First-principles data

Calculations on a neutral Te vacancy (site 2 of 3) in Zn8SSeTe6 (space group Pmm2) (32-atom cell) with HSE06 yield a computed largest spacing between adjacent energy levels near the Fermi level of 2.253 eV and a computed ε(lowest unoccupied) − ε(highest occupied) of 2.253 eV.
Calculations on In$_5$GaP$_6$ (space group P2) with r²SCAN+rVV10 yield a computed largest spacing between adjacent energy levels near the Fermi level of 1.192 eV and a computed ε(lowest unoccupied) − ε(highest occupied) of 1.192 eV.
Calculations on SnSi$_6$ (space group C2/m) with HSE06 yield a computed largest spacing between adjacent energy levels near the Fermi level of 0.642 eV and a computed ε(lowest unoccupied) − ε(highest occupied) of 0.642 eV.
As measured, undoped ZnSnO3 (R-3) has an optical gap of 3.7 eV (at an unstated temperature, by optical absorption). Calculations on a P dopant on a Zn site (P$_\text{Zn}$) in ilmenite ZnSnO$_3$ (25% P) with HISS (remark: doubtful: it relaxed to a cell whose proportions differ from the given one's by over 8%) yield a computed largest spacing between adjacent energy levels near the Fermi level of 1.375 eV, a computed ε(lowest unoccupied) − ε(highest occupied) of 1.375 eV, a cell spin magnetic moment of 1 Bohr magnetons and a largest local magnetic moment (spin contribution) of 0.189 Bohr magnetons.
Calculations on a P dopant on a N site (P$_\text{N}$) (site 1 of 6) in YTa$_3$N$_6$ (space group P2$_1$/m) (4.17% P) with HSE06 yield a computed largest spacing between adjacent energy levels near the Fermi level of 1.028 eV and a computed ε(lowest unoccupied) − ε(highest occupied) of 1.028 eV.
Calculations on a neutral Sr-on-Tl antisite (site 2 of 2) in BaSrTl2I6 (space group R3) (30-atom cell) with HSE06 yield a computed largest spacing between adjacent energy levels near the Fermi level of 3.348 eV, a computed ε(lowest unoccupied) − ε(highest occupied) of 0.895 eV, a cell spin magnetic moment of 1 Bohr magnetons and a largest local magnetic moment (spin contribution) of 0.360 Bohr magnetons.
As measured, Gd2O3 (C2/m) has an optical gap of 5.1 eV (roughly, at an unstated temperature, by electron energy-loss spectroscopy, on a thinned polycrystal). Calculations on B-type Gd$_2$O$_3$ with PBEsol yield a computed largest spacing between adjacent energy levels near the Fermi level of 2.859 eV and a computed ε(lowest unoccupied) − ε(highest occupied) of 2.859 eV.
With rMS-RPBEl, we obtain for HfSnPt2Se8 (space group P2/m) a computed largest spacing between adjacent energy levels near the Fermi level of 0.447 eV and a computed ε(lowest unoccupied) − ε(highest occupied) of 0.447 eV.